{"compound": "monoclinic HfSe₄V", "space_group": "P2/m, No. 10", "method": "PBE+D3(BJ)", "mean distance from the V site to its 6 nearest neighbours [Å]": 2.531}
{"compound": "hexagonal OsPTi", "space_group": "P-62m, No. 189", "system": "under biaxial strain of -3% in the (10-10) plane", "method": "vdW-DF2", "volume [Å³/atom]": 14.5}
{"compound": "TaNb2MoCo8", "space_group": "P3m1", "method": "SevenNet-0 (machine-learned potential)", "lowest optical phonon at the zone centre (negative if imaginary) [cm⁻¹]": 54.78}
{"compound": "tetragonal Al₂CaO₆Pb", "space_group": "P4/mmm, No. 123", "method": "MACE-MPA-0 (machine-learned potential)", "remark": "without LO-TO splitting", "highest zone-center phonon frequency [cm-1]": 604}
{"compound": "AgBeN", "space_group": "P21/c", "method": "PBE+D4", "hole mass (harmonic mean over directions) [m_e]": 0.738}
{"compound": "SSeZr", "system": "nanosheet, lattice parameters set to SnSSe values", "method": "DFT (PBE)", "remark": "doubtful", "electron affinity [eV]": 5.13}
{"compound": "orthorhombic CaO₄Ti₂", "space_group": "Cmcm, No. 63", "method": "DFT (PBE)", "lattice constant a [Å]": 3.073, "lattice constant b [Å]": 9.811, "lattice constant c [Å]": 10.13, "density [g/cm³]": 4.345, "mean distance to the nearest neighbour [Å]": 2.060, "shortest distance from Ti to its first shell of neighbours [Å]": 1.975, "experiment": "a = 9.718, b = 9.96, c = 3.14 Å (orthorhombic CaO4Ti2 type (Bbmm), Bbmm setting, single crystal X-ray diffraction, on the paper's own axes)"}
{"compound": "trigonal S₂Se₂SnW", "space_group": "P3m1, No. 156", "method": "optB88-vdW", "remark": "without LO-TO splitting", "highest zone-center phonon frequency [cm-1]": 332}